DFT results

## PdV2Ta6 in Immm
PET-OMat-S (machine-learned potential) results
Voigt–Reuss–Hill shear modulus: 46.92 GPa
E_Hill: 129.9 GPa
largest normal-mode wavenumber at the simulation cell's Brillouin-zone center: 217.5 cm⁻¹
ΔH_mix relative to Ta8Pd (I4/mmm) and V8Pd (I4/mmm): 21.96 meV atom⁻¹
Poisson's ratio (Hill): 0.384
longitudinal sound speed in the polycrystalline material: 4.201 km s⁻¹

## In8CoY2 in Cmmm, yttrium-site hafnium, 1-in-6 replacement
r2SCAN results
energy of substitution: 1.62 eV

## Cs5HF4 in I4/m
PBEsol results
B_0: 21 GPa

## wolframite-type NiMoO4 in P2/c, Al substituting for Ni, 1 in 4
B3LYP results
remark: not the ground state; doubtful: the cell isn't fully relaxed
calculated max. energy gap near E_F: 2.084 eV
calculated occupied-unoccupied gap: 0.000 eV
net spin magnetisation per cell: 5 Bohr magnetons
largest atomic spin magnetic moment: 1.672 Bohr magnetons
measured: undoped NiMoO4 (P2/c): band gap 1.7 eV (polycrystal, 295 K, optical reflectance edge)

## VCsSSe2(010) in P-1, 19.7 Å thick layer
r2SCAN+rVV10 results
E_vac − E_CBM: 2.93 eV

## Zn11CoMg in P-1, neutral vacancy on the zinc sublattice (next to 1 Co, 1 Mg and 12 Zn), vs. pure elements, 26 atoms/cell
HSE06 results
remark: doubtful: it includes the strain energy of another functional's geometry
formation energy: 0.38 eV

## Sn2ZrS5Se in Cm
HSE06+D3 results
unit cell dimension a: 13.86 Å
b: 3.668 Å
c: 8.905 Å
density: 4.348 g/cm^3
avg. NN distance r_NN: 2.557 Å
conventional unit cell angle β: 106.7 degrees

## Nb10Ge7(10-10) in P-31m, 13.4 Å thick layer
HSE12s results
DOS near E_F (about ±0.2 eV): 0.500 states/eV per atom

## CoBaTe2O8 in C2/m
r2SCAN+rVV10 results
largest atomic spin magnetic moment: 2.608 Bohr magnetons

## Mo2Nb2CN3(110) in P2/m, 10.2 Å thick layer
r2SCAN results
E_surf: 2.47 J/m2

## Sn3Hg2CdAg6S6Se6 in P1
HSE06 results
calculated bandgap: 0.75 eV

## In4HgSeTe2 in P2/m, Ga substituting for Hg, 1 in 4
r2SCAN results
energy of substitution: 0.16 eV

## SnCu3 in P63/mmc, tin-site hafnium, 1-in-6 replacement
PBEsol results
DOS near E_F (about ±0.4 eV): 0.312 states/eV per atom

## V6WMo in Amm2, neutral V vacancy (site 2 of 4), 32-atom cell
r2SCAN results
mean outward relaxation of the nearest neighbours around the defect: -0.018 Å
largest displacement magnitude among host-lattice atoms: 0.092 Å

## GaAg2PdY4(10-10) in R-3m, 7.2 Å thick layer
r2SCAN+D3(BJ)+SOC results
E_vac − E_F: 3.13 eV

## SrCaSi4 in I-4m2, (100) surface, 6.5 Å film
HSE06 results
remark: doubtful: it includes the strain energy of another functional's geometry
E_surf: 0.84 J/m2